Calculated properties

crystal, symmetry, system, method, remark, result, experiment
TiNiCo2, #123, -, mBEEF, doubtful, density of states within about 0.2 eV of the Fermi energy 0.394 states/eV per atom; average Fermi velocity 3.789 10⁵ m/s; spin polarisation in the vicinity of the Fermi level -85.20 %; maximum local spin moment 1.394 Bohr magnetons, -
VGe2, P6222, +1% biaxial strain in the (0001) plane, r²SCAN, "doubtful: the average over energy may be far from the value at the Fermi level itself, and can even change the other way", density of states within about 0.2 eV of the Fermi energy 0.569 states/eV per atom, -
Mn2AlB2 MAB phase, -, -, LDA, -, density of states within about 0.2 eV of the Fermi energy 0.652 states/eV per atom; spin polarisation in the vicinity of the Fermi level 18.71 %; maximum local spin moment 0.317 Bohr magnetons, "ordered moment = 0.71 μB (for Mn, at 1.6 K, by neutron diffraction)"
Ta7Ir, Im-3m, -, MS-B86bl, -, density of states within about 0.2 eV of the Fermi energy 0.886 states/eV per atom, -
CaYB2S6, #148, -, BLYP, "doubtful: the average over energy may be far from the value at the Fermi level itself, and can even change the other way", density of states within about 0.2 eV of the Fermi energy 0.744 states/eV per atom, -
Co3PtCu4, #10, -, r²SCAN, -, density of states within about 0.2 eV of the Fermi energy 0.611 states/eV per atom; spin polarisation in the vicinity of the Fermi level -54.62 %; maximum local spin moment 1.969 Bohr magnetons, -
Sc5Bi4Te, #71, in the Sc5Bi4Se lattice, r²SCAN, -, density of states within about 0.2 eV of the Fermi energy 0.281 states/eV per atom, -
Co5Al4Ge, #123, -, HISS, -, density of states within about 0.2 eV of the Fermi energy 0.286 states/eV per atom; maximum local spin moment 1.143 Bohr magnetons, -
YAg2Pb2, #139, -, BLYP, doubtful: it relaxed to a cell whose proportions differ from the given one's by over 8%, density of states within about 0.2 eV of the Fermi energy 0.589 states/eV per atom, -
Sr2Pd3CdBi4, #115, -, optB86b-vdW, doubtful, density of states within about 0.2 eV of the Fermi energy 0.325 states/eV per atom, -
TaNi, Pm-3m, on the lattice of TaCu, optB88-vdW, -, density of states within about 0.2 eV of the Fermi energy 1.441 states/eV per atom; maximum local spin moment 0.000 Bohr magnetons, -
CrAl3, #139, -, HSE, not the ground state, density of states within about 0.2 eV of the Fermi energy 0.234 states/eV per atom; spin polarisation in the vicinity of the Fermi level -28.51 %; maximum local spin moment 3.133 Bohr magnetons, -
Ta2Co, I4/mcm, +2% biaxial strain in the (110) plane, GGA-PBEsol, "doubtful: the average over energy may be far from the value at the Fermi level itself, and can even change the other way", density of states within about 0.2 eV of the Fermi energy 0.853 states/eV per atom, -
La2Cd2Ge, #63, uniaxial [100] strain of +0.75%, GGA-PBEsol, -, density of states within about 0.2 eV of the Fermi energy 0.922 states/eV per atom; strain-induced change in total energy 0.243 meV/atom; uniaxial stress (tension positive) 0.510 GPa, -
Fe3Pd3Pt2, #47, in the Fe3Pd3Ni2 lattice, BEEF-vdW, -, density of states within about 0.2 eV of the Fermi energy 0.724 states/eV per atom; spin polarisation in the vicinity of the Fermi level -44.01 %; maximum local spin moment 3.034 Bohr magnetons, -
WAs, #62, -, GGA-PBEsol, -, density of states within about 0.2 eV of the Fermi energy 0.435 states/eV per atom, -
Ca2LaPt2PdGa3, #38, -, LDA, -, density of states within about 0.2 eV of the Fermi energy 0.515 states/eV per atom, -
In4GaSb5, #166, -, TASK, -, density of states within about 0.2 eV of the Fermi energy 0.534 states/eV per atom, -
CuInSb, #107, in the AgInSb lattice, GGA-PBEsol, -, density of states within about 0.2 eV of the Fermi energy 0.444 states/eV per atom; elastic constant C11 56.10 GPa; elastic constant C12 30.76 GPa; elastic constant C13 8.38 GPa; elastic constant C33 19.82 GPa; elastic constant C44 -10.74 GPa, -
V3Ta2Al, #123, in the V3W2Al lattice, optB88-vdW, -, density of states within about 0.2 eV of the Fermi energy 0.928 states/eV per atom, -
NbRu2Ni, #123, (100)-plane biaxial strain: -2.4%, OFR2, -, density of states within about 0.2 eV of the Fermi energy 0.824 states/eV per atom; average Fermi velocity 4.293 10⁵ m/s, -
WNb2Ge2Si4, #12, uniaxial [001] strain of +1%, r²SCAN, -, density of states within about 0.2 eV of the Fermi energy 0.258 states/eV per atom; strain-induced change in total energy 1.741 meV/atom; uniaxial stress (tension positive) 3.728 GPa, -
Hf2NbS5Te, #8, -, LDA, -, density of states within about 0.2 eV of the Fermi energy 0.405 states/eV per atom, -
Mg3La4Ge, #123, (110)-plane biaxial strain: +1%, r²SCAN, -, density of states within about 0.2 eV of the Fermi energy 0.947 states/eV per atom; strain-induced change in total energy 1.477 meV/atom; ⟨σ_∥⟩ (tension positive) 0.801 GPa, -